PtCo₅ [P6̄2m] by PBEsol => net magnetic moment μ 1.42 μB per atom
CrAg3S4 [P-43m] by TASK => net magnetic moment μ 0.14 μB per atom
Co₂NiRuAl₄ [Pmm2] by HISS => net magnetic moment μ 0.28 μB per atom
AlB2-type chromium diboride by LDA (VWN) => net magnetic moment μ 0.12 μB per atom
Fe₂Co₂Al₃Si [P4/mmm], uniaxially strained by +1% along [001] by r2SCAN => net magnetic moment μ 0.20 μB per atom
ordered Hf₀.₅Zr₀.₅Mn₂ [F4̄3m], moments aligned ↑↑↓↓ by HSE06 => net magnetic moment μ 0.00 μB per atom
LaNi7O12 [Im-3], on the lattice of LuNi7O12 by PBEsol => net magnetic moment μ 0.19 μB per atom
HfFe6Ge6-type LuMn₆Sn₆ by PBE => net magnetic moment μ 0.99 μB per atom
Cd2EuSb2 [P-3m1] by rMS-RPBEl => net magnetic moment μ 1.39 μB per atom; vs experiment: saturation moment per atom 1.4 μB (trigonal, single crystal, in a saturating field, 2 K, isothermal magnetisation)
MgY₂Ni₉ [R3m], +1.5% (101̄0) biaxial strain by HSEsol => net magnetic moment μ 0.28 μB per atom
potassium pentachlorooxomolybdate(V) (K₂MoOCl₅) [I4mm], uniaxially strained by -1% along [100] by WC => net magnetic moment μ 0.11 μB per atom
VSn₄S₆Se₄ [P3m1] by r2SCAN+D3(BJ) => net magnetic moment μ 0.07 μB per atom
Fe₂CrCSn [P4/mmm] by LDA (VWN) => net magnetic moment μ 0.45 μB per atom
NiOBr [Pmmn] by HSE06 => net magnetic moment μ 0.33 μB per atom
Cs₂Li₄ReO₆ [P3̄m1] by TASK => net magnetic moment μ 0.08 μB per atom
TiMoNbO₆ [P3̄1c] by vdW-DF2 (remark: not the ground state) => net magnetic moment μ 0.33 μB per atom
Rh₄PtNi [Pm] by r2SCAN => net magnetic moment μ 0.83 μB per atom
CaOsFeO₆ [P3̄1m], at the lattice parameters of BaOsFeO₆ by mBEEF => net magnetic moment μ 0.44 μB per atom
FeAg₂CuO₄ [P2/m] by TASK => net magnetic moment μ 0.55 μB per atom
CrTe2, sheet by PBEsol => net magnetic moment μ 0.78 μB per atom
Co₂Ag₃Cu₃ [Amm2], +1.5% shear, axes [010] and [001] by HSE06 => net magnetic moment μ 0.53 μB per atom
Pu4SeS3 [Pm-3m], +0.8% biaxial strain in the (001) plane by SCAN+rVV10 => net magnetic moment μ 2.89 μB per atom
MnBeZn₂S₄ [I4̄2m], at the lattice parameters of MgBeZn₂S₄ by HSE06 => net magnetic moment μ 0.62 μB per atom
Ba₂DyBiO₆ [Fm3̄m], under 4 GPa by rMS-RPBEl => net magnetic moment μ 0.50 μB per atom
Y₂FeC [Immm], -0.5% (001) biaxial strain by SOGGA => net magnetic moment μ 0.19 μB per atom
CrPd₂O₆ [C2/m], (001)-layered antiferromagnetic order by r2SCAN+rVV10 => net magnetic moment μ 0.00 μB per atom
Ca₂MnGe₂O₇ [P4̄2₁m] by r2SCAN => net magnetic moment μ 0.00 μB per atom
MnPt₉Au₂ [P4/mmm] by optB88-vdW => net magnetic moment μ 0.37 μB per atom
MnPt₃Ni₄ [P4/mmm], +1% (001) biaxial strain by r2SCAN (remark: not the ground state) => net magnetic moment μ 1.05 μB per atom
SnB₂VO₆ [R3̄], -2.4% axial strain along [0001] at fixed cross-section by OFR2 => net magnetic moment μ 0.10 μB per atom
titanium (Ti) [Pm3̄n] by r2SCAN => net magnetic moment μ 0.92 μB per atom
V₂CrS₄Se₂ [P3m1], +2.25% (0001) biaxial strain, out-of-plane dimension fixed by HSE06 (remark: doubtful: the cells may be in different spin or electronic states, so their differences needn't come from the stated change) => net magnetic moment μ 0.22 μB per atom